Computed values

La₂GeICl [R3m, rhombohedral] by HSE06 → computed band gap 0.78 eV
LuMgRhSn [F-43m, cubic] by PBE → computed least direct gap 0.89 eV
MgF₂·5H₂O [P-1, triclinic] by r2SCAN → electronic permittivity by r2SCAN 2.02
CoAuO₂ [P6₃/mmc, hexagonal] by r2SCAN+U → density 10.88 g/cm³, energy above competing phases -37 meV/atom
CoNi₄Zn₂Al₃ [P4/mmm, tetragonal], no spin by r2SCAN → shear modulus 73 GPa, Young's modulus 192 GPa
SiPN₃ [Cc, monoclinic] by evGW0 → computed band gap 6.74 eV
Lu₂MgGe₂ [P4/mbm, tetragonal] by r2SCAN → density 8.27 g/cm³, energy above competing phases -38 meV/atom, cohesive energy 4.41 eV/atom, states at Fermi level 0.24 per eV per atom
Rb₂(N₃)I [P4/mbm, tetragonal] by r2SCAN+rVV10 → net magnetic moment 0.00 μB per atom
MgAl₂S₄ [P-3m1, trigonal] by r2SCAN → volume 21.1 Å³ per atom [measured: MgAl2S4 (Pnma): volume 19.10 Å³/atom (diffraction)]
CoHfF6 [P-1] by r2SCAN+U → largest atomic moment 2.66 μB, magnetisation 0.00 T, lead of parallel spins over the best other order -1 meV per magnetic atom
LiB6C [Amm2] by PBE → energy above competing phases -40 meV/atom
HoTe₃ [Cmcm, orthorhombic] by vdW-DF3-opt2 → volume 29.4 Å³ per atom [measured: volume 29.07 Å³/atom (300 K, diffraction)]